formula & symmetry & case & measured & theory & remark & result \\
\hline
alpha-Sn & - & - & C11 = 69 GPa (gray tin, 300 K), C12 = 29.3 GPa (inelastic neutron scattering), C44 = 36.2 GPa (inelastic neutron scattering); Sn (I41/amd): shear modulus = 18.4 GPa (cast), Young's modulus = 45 GPa (approximate) & r²SCAN & - & DOS within ~0.2 eV of E$_{F}$ 0.029 states/eV per atom; shear modulus (VRH average) 25.14 GPa; VRH-averaged elastic modulus E 63.25 GPa; C$_{11}$ 67.37 GPa; C$_{12}$ 31.63 GPa; C$_{44}$ 31.60 GPa \\
GaInSeTe & R3m & - & - & PBE+D3(BJ) & without LO-TO splitting & maximum zone-center phonon frequency (no LO-TO splitting) 245 1/cm \\
KSrFe4As4 & C2/m & +1% uniaxial strain along [001] & - & GGA-PBEsol & - & volume 18.1 Å³/atom \\
InScN$_{2}$ & P4/mmm & +3.6% uniaxial deformation along [110], cell otherwise fixed & - & GGA-PBE & without LO-TO splitting & maximum zone-center phonon frequency (no LO-TO splitting) 486 1/cm \\
ScBSb2 & Amm2 & - & - & GGA-PBE & - & DOS within ~0.4 eV of E$_{F}$ 0.488 states/eV per atom \\
FeBr$_{3}$ & R$\bar{3}$ & biaxial ε$_{∥}$ = -1.2%, (0001) plane & unstrained FeBr3 (R-3): ordered moment = 4.9 μB (single crystal, for Fe, 4.8 K, single-crystal neutron diffraction) & HSE03 & - & computed minimum direct band gap 2.058 eV; largest atomic spin magnetic moment 4.027 Bohr magnetons \\
TaNbC2 & P4/mmm & +1.5% biaxial strain in the (110) plane, other dimensions held & - & SevenNet-l3i5 (machine-learned potential) & - & E$_{strain}$ 11.98 meV per atom; mean in-plane stress (negative in compression) 10.90 GPa \\
ZrHfO$_{4}$ & Pc & biaxial ε$_{∥}$ = +2.25%, (010) plane & - & GGA-PBE & - & length of lattice vector a 5.190 Å; lattice parameter b 5.216 Å; c-axis length 5.220 Å; mass density 7.844 g/cm^3; average nearest-neighbor distance 2.095 Å; distance from zirconium to the closest atom in its first coordination shell 2.076 Å \\